1. SrNi₂P₄ (strontium nickel phosphide) [Fddd]: DFT-r2SCAN mean atomic volume 17 A^3/atom
2. Sr₂TaVO₆ (strontium tantalum vanadium oxide) [I4/m]: r2SCAN+U mean atomic volume 12 A^3/atom
3. CaAlSi (calcium aluminum silicide) [C2/m]: DFT-r2SCAN mean atomic volume 24 A^3/atom
4. CaY₂S₄ (calcium yttrium sulfide) [Pnma]: DFT-HSE06 mean atomic volume 24 A^3/atom
5. CsNbI₆ (cesium niobium iodide) [F-43m]: r2SCAN+rVV10 mean atomic volume 46 A^3/atom
6. Zr₆Ta₃Mo₂C₉ (zirconium tantalum molybdenum carbide) [R-3m], spin-restricted: DFT-r2SCAN mean atomic volume 13 A^3/atom
7. RbTlW₂O₈ (rubidium thallium tungsten oxide) [C2/c]: r2SCANh mean atomic volume 13 A^3/atom
8. Mn₄O₇ (manganese oxide) [P-1]: r2SCAN+U mean atomic volume 10 A^3/atom
9. Cs2RbVCl6 [P-1]: r2SCAN+U mean atomic volume 33 A^3/atom
10. rutile-type NiF₂: DFT-r2SCAN mean atomic volume 11 A^3/atom [measured: volume 11.11 Å³/atom (diffraction)]
11. AlPO₄ [C2/m], spin-restricted: DFT-r2SCAN mean atomic volume 24 A^3/atom [measured: AlPO4 (P3121): volume 12.89 Å³/atom (diffraction)]
12. L12 VCo₃: DFT-r2SCAN mean atomic volume 11 A^3/atom [measured: VCo3 (P6/mmm): volume 11.21 Å³/atom (diffraction)]
13. O3-LiFeO₂: r2SCAN+U mean atomic volume 9 A^3/atom
14. NiCr₂O₄ (nickel chromium oxide) [I4₁/amd]: PBE+U mean atomic volume 11 A^3/atom [measured: volume 10.22 Å³/atom (200 K, diffraction)]
15. TlLu2SCl5 [P-1]: DFT-PBE mean atomic volume 33 A^3/atom
16. Sr₂Lu₂Hg₃O₈ (strontium lutetium mercury oxide) [R-3m]: DFT-r2SCAN mean atomic volume 17 A^3/atom
17. V₂Mo₃Zn₈Al₇ intermetallic [I4/mmm]: DFT-r2SCAN mean atomic volume 14 A^3/atom
18. LaCd₂ intermetallic [P6/mmm]: DFT-r2SCAN mean atomic volume 27 A^3/atom
19. La₂Fe₂O₃Te₂ [I4/mmm]: DFT-r2SCAN mean atomic volume 19 A^3/atom
20. CsAgSiCl₆ [P-42₁m]: r2SCAN+rVV10 mean atomic volume 29 A^3/atom
21. CsNiScTe₃ (cesium nickel scandium telluride) [Cmcm]: DFT-r2SCAN mean atomic volume 33 A^3/atom
22. LiNiFeV2O8 [Cm]: r2SCAN+U mean atomic volume 11 A^3/atom
23. MnNi₃H (manganese nickel hydride) [Pm-3m]: DFT-PBE mean atomic volume 10 A^3/atom
24. MgFeIrS₄ (magnesium iron iridium sulfide) [Imma]: DFT-r2SCAN mean atomic volume 18 A^3/atom